First-principles data

Sn3SeO6 in P-1
functional: rev-vdW-DF2
largest Sn–ligand distance in the first coordination shell: 2.781 Å

Pb2TiNbO6 in P4/mmm, under 10 GPa
functional: PBEsol
a: 3.923 Å
lattice constant c: 7.834 Å
volumetric mass density: 8.971 g/cm³
⟨d_NN⟩: 2.097 Å
smallest first-neighbour distance of oxygen: 1.936 Å
largest O–ligand distance in the first coordination shell: 1.981 Å

Li2BiSbO6 in R3
functional: PBE0@PBE
theoretical minimum direct band gap: 4.134 eV

Sn4Ge2SeTe5 in P3m1, biaxially strained by +3% in the (0001) plane
functional: PBE
a: 4.499 Å
lattice constant c: 21.46 Å
volumetric mass density: 5.900 g/cm³
⟨d_NN⟩: 3.019 Å
smallest first-neighbour distance of tin: 2.942 Å
largest Sn–ligand distance in the first coordination shell: 3.371 Å

Al2NP in R3m, +0.5% [1-100] uniaxial strain
functional: PET-OMAD-S (machine-learned potential)
lowest zone-center optical phonon frequency (negative if imaginary): 156.6 1/cm

indium(III) phosphide (InP) in R-3m
functional: GFN1-xTB (tight binding)
C44: 18.24 GPa

MgSn3O4 in Pmm2
functional: PBE+D3(BJ)
conduction-band effective mass: 0.42 mₑ

Ba3In2O3Se3 in Imm2
functional: PBEsol
directionally averaged hole effective mass (harmonic mean): 0.583 mₑ

TaW2MoSe8 in Pmm2, biaxially strained by +1% in the (010) plane
functional: PBE+D3(BJ)
largest Se–ligand distance in the first coordination shell: 2.585 Å
strain component in the direction normal to (010): -0.341 %

VWSe4, 2D sheet, +2% equibiaxial in-plane strain
functional: LDA
net magnetization: 0.00 Bohr magnetons per atom

Ba3Cr4O9 in R-3
functional: r2SCAN
net magnetization: 0.00 Bohr magnetons per atom

InGaP2 in Pmn2_1, +1% [100] uniaxial strain
functional: PBEsol
volume per atom: 22.7 Å³/atom

delafossite CuTaN2 in R-3m, +1.6% biaxial strain in the (10-10) plane
functional: PBE
volume per atom: 12.9 Å³/atom
lab value: unstrained CuTaN2 (R-3m): volume 12.38 Å³/atom (293 K, diffraction)

Al4Se3S in P3m1, biaxially strained by +1.5% in the (0001) plane
functional: PBE+D3(BJ)
a: 3.739 Å
lattice constant c: 15.98 Å
volumetric mass density: 3.233 g/cm³
⟨d_NN⟩: 2.433 Å
smallest first-neighbour distance of sulfur: 2.369 Å
largest S–ligand distance in the first coordination shell: 2.369 Å

NbWS3Se in C2/m, -0.75% biaxial strain in the (100) plane
functional: GFN1-xTB (tight binding)
remark: doubtful: the cells may differ in a second way, such as a distortion that only some of them made, so their differences needn't come from the stated change
volume per atom: 16.8 Å³/atom

Cs3ZnBr5 in I4/mcm, biaxially strained by -4.5% in the (001) plane
functional: rSCAN
theoretical minimum direct band gap: 4.257 eV